Computed values

[DFT (r2SCAN)] As₂In₂Rb (space group C2/m): line resistivity at 8 nm linewidth and 300 K (square cross-section, r2SCAN with any spin-orbit coupling correction) = 42.8 micro-ohm cm, Drude relaxation time at 300 K (r2SCAN, with any spin-orbit correction) = 5.9 fs, Ziman resistivity ρe-ph at T = 77 K (r²SCAN plus SOC correction, if any) = 14.67 micro-ohm cm, Drude plasma frequency from r2SCAN, SOC-corrected where applicable = 3.61 eV, r2SCAN phonon-limited temperature coefficient of resistivity α at 300 K with any correction for spin-orbit coupling = 0.340 % per K, resistivity anisotropy ρ_max/ρ_min = 66.31
[DFT (r2SCAN)] AgLaSi₂ (space group Cmcm): mean atomic volume = 20.5 Å³ per atom
[DFT (r2SCAN)] Pt2TlSb3 (space group Pm): K0 = 92 GPa
[hybrid DFT (HSE06)] N₂Sn (space group Pa-3): HSE06 conduction-band complexity factor = 7.3, smallest principal electron effective mass (HSE06) = 0.69 mₑ, HSE06 conduction-band effective mass in the heavy-mass direction = 0.69 mₑ, HSE06 minimum direct CB1–CB2 splitting near the CBM = 1.67 eV, assured n-type complexity factor calculated with the HSE06 hybrid functional = 7.3, assured conduction-band density of states effective mass at the HSE06 level = 2.57 mₑ
[r2SCAN+rVV10] HfTiN2 (space group P4/mmm): K0 = 288 GPa
[DFT (r2SCAN)] HfRhRuSc (space group F-43m), (110) facet: WF = 4.16 eV
[r2SCAN with the gap of HSE06, with independent particles] Bi₂Ge₃O₉ (space group P6₃/m): film extinction coefficient at 633 nm = 0.00, 633 nm refractive index (RI) of the film = 1.90
[r2SCAN+rVV10] TiV2O4 (space group Fd-3m): largest local moment = 2.00 μB, magnetization = 0.00 T, magnetic energy difference ΔE = E_other − EFM (lowest-energy other order) = -275 meV per magnetic atom
[DFT (r2SCAN)] α-SiZr (space group Pnma): line resistivity at 8 nm linewidth and 300 K (square cross-section, r2SCAN with any spin-orbit coupling correction) = 54.4 micro-ohm cm, Drude relaxation time at 300 K = 30.6 fs, Ziman resistivity ρe-ph at T = 77 K (r²SCAN plus SOC correction, if any) = 1.94 micro-ohm cm, r2SCAN plasma frequency = 2.85 eV, r2SCAN phonon-limited temperature coefficient of resistivity α at 300 K with any correction for spin-orbit coupling = 0.402 % per K, ratio of worst-direction to best-direction resistivity in r2SCAN, after any SOC correction = 1.07
[r2SCAN+U] MnO₆PdS (space group P-31c): E_form = -1.12 eV per atom
[r2SCAN+rVV10] Cu₂HgSSiTe₃ (space group Cm): max. principal κL (300 K, BTE, r2SCAN) = 1.48 W/mK
[DFT (r2SCAN)] Na₃NiO₃ (space group P-1): E_form = -1.38 eV per atom
[Boltzmann equation in r2SCAN+rVV10, with As's mass set to 45.8] As₄BeGe₂Zn (space group I-42m), temperature: 750, mass of: As, mass: 45.8 (remark: without scattering by electrons): average lattice thermal conductivity at 750 K (BTE, r2SCAN) with the atomic mass of one element changed = 10.48 W/mK, lattice thermal conductivity along the most conductive direction at 750 K (BTE, r2SCAN, atomic mass of one element changed) = 11.29 W/mK, r2SCAN BTE phonon thermal conductivity κph in the direction of poorest heat conduction at 750 K, with one element assigned a different mass = 8.84 W/mK, ratio of κph along the most conductive direction to that along the least conductive at 750 K with one element assigned a different mass (Boltzmann transport, r²SCAN meta-GGA) = 1.28, isotopically pure average lattice thermal conductivity at 750 K (r2SCAN, BTE, one element's mass changed) = 10.78 W/mK, lattice thermal conductivity along the a axis at 750 K from the Boltzmann transport equation in r2SCAN with the atomic mass of one element changed = 11.29 W/mK
[DFT (r2SCAN)] Ba₄LaO₅ (space group I4/m), (001) facet: specific surface energy = 0.37 J/m²
[DFT (r2SCAN)] Hg₃S₂Se (space group Cc): mean atomic volume = 27.1 Å³ per atom
[DFT (r2SCAN)] 1:2 ordered perovskite Ba₃MgO₉Ta₂: mean atomic volume = 13.7 Å³ per atom; vs observed: volume = 13.65 Å³/atom (diffraction)
[Boltzmann equation in the hybrid HSE06, with Cd's mass set to 40.1] CdO₅Si₂ (space group Pbam), temperature: 300, mass of: Cd, mass: 40.1: coherence fraction κC/κL at 300 K (HSE06 phonon BTE, one element's mass changed) = 8.81 %, HSE06-BTE ratio of four-phonon to total scattering for heat-conducting modes at T = 300 K, with the mass of one atomic species altered = 7.6 %, median mean free path for heat conduction at 300 K from the phonon Boltzmann equation with HSE06 and a modified mass for one element = 43.1 nm, lattice thermal conductivity along the a axis at 300 K from the Boltzmann transport equation using HSE06, with the mass of one element altered = 7.59 W/mK, κL along b at 300 K (BTE, HSE06, one element's mass modified) = 12.86 W/mK, c-axis κL at 300 K (HSE06, phonon BTE, one element's mass modified) = 9.55 W/mK
[G₀W₀@r2SCAN, before the exciton] pyrite-type Se₂Zn (space group Pa-3): calculated G₀W₀ quasiparticle gap (excitonic effects neglected) = 1.73 eV
[DFT (r2SCAN)] LaN₂Ti (space group R-3m), spin-orbit: if heavy: electrical resistivity due to phonon scattering at 300 K in the direction of highest conductivity (r²SCAN plus any spin-orbit coupling correction) = 30.81 micro-ohm cm, ratio of worst-direction to best-direction resistivity in r2SCAN, after any SOC correction = 1.09, Ziman resistivity ρe-ph at T = 77 K (r²SCAN plus SOC correction, if any) = 4.08 micro-ohm cm, r2SCAN phonon-limited temperature coefficient of resistivity α at 300 K with any correction for spin-orbit coupling = 0.404 % per K, Drude relaxation time at 300 K (r2SCAN, with any spin-orbit correction) = 5.7 fs, Drude plasma frequency from r2SCAN, SOC-corrected where applicable = 5.20 eV
[DFT (r2SCAN)] Sr2ZnAl (space group R3m): energy width of the hyperbolic regime = 0.00 eV, C* = 11, lightness L* = 82, CIELAB a* = 2, b* component in CIE L*a*b* color space = 11, lowest of the three principal plasma energies = 3.39 eV
[DFT (r2SCAN)] CoMgNi (space group Imma), (010) facet: WF = 3.89 eV
[r2SCAN+U] CuFO₄PRa (space group P2₁2₁2₁): E_form = -2.63 eV per atom
[DD-RSH-CAM with spin-orbit coupling] CaO₆PtTe (space group P312): calculated minimum direct energy gap less the fundamental gap with the dielectric-dependent range-separated hybrid DD-RSH-CAM = 0.09 eV
[DFT (r2SCAN)] Al₃RhTb₂ (space group R-3m): K0 = 103 GPa